Relaxed structures from a DFT study of interstitial Ti in CdS (F-43m)

They can include metastable forms and reference structures, such as a clean host or a free molecule. Learned potentials proposed many of the starting structures, and made any amorphous part.

A periodic cell (Cd27S27Ti, charge +1, net moment 1 μB), relaxed in DD-RSH-CAM:
55
Lattice="-8.8163 0 8.8163 0 8.8163 8.8163 -8.8163 8.8163 0" pbc="T T T"
Cd -0.039 0.052 0.044
Cd -2.902 2.9 0.035
Cd -5.889 5.882 0.204
Cd -2.901 0.053 2.9
Cd -0.032 2.896 2.907
Cd -5.87 2.96 2.944
Cd -8.81 5.894 2.947
Cd -2.949 5.859 2.945
Cd -5.888 8.797 2.945
S -4.412 4.407 4.41
S -7.344 7.336 4.412
S -10.283 10.281 4.423
Cd -5.877 0.229 5.878
Cd -8.803 2.956 5.891
Cd -2.947 2.959 5.865
Cd -11.545 5.878 5.874
Cd -5.875 5.883 5.879
Cd -0.207 5.88 5.88
Cd -8.813 8.797 5.866
Cd -2.941 8.798 5.893
Cd -5.878 11.523 5.877
S -7.337 4.405 7.347
S -4.404 7.334 7.349
S -10.254 7.36 7.384
S -7.376 10.234 7.379
S -13.188 10.317 7.381
S -10.311 13.191 7.379
Cd -5.882 2.958 8.813
Cd -8.801 5.857 8.812
Cd -2.941 5.891 8.814
Cd -11.743 8.829 8.825
Cd -5.862 8.797 8.811
Cd -8.825 11.738 8.821
S -10.281 4.4 10.289
S -13.192 7.364 10.31
S -7.373 7.363 10.263
S -16.147 10.282 10.29
S -10.284 10.277 10.284
S -4.42 10.284 10.284
S -13.185 13.19 10.266
S -7.383 13.192 10.31
S -10.284 16.163 10.29
Cd -5.867 5.878 11.555
Cd -8.826 8.829 11.741
Cd -11.741 11.736 11.75
S -10.312 7.366 13.189
S -13.19 10.236 13.196
S -7.378 10.316 13.19
S -10.255 13.189 13.196
S -16.122 13.243 13.267
S -13.256 16.13 13.267
Ti -14.691 14.691 14.698
S -13.262 13.239 16.126
S -16.128 16.133 16.124
S -10.284 10.283 16.153
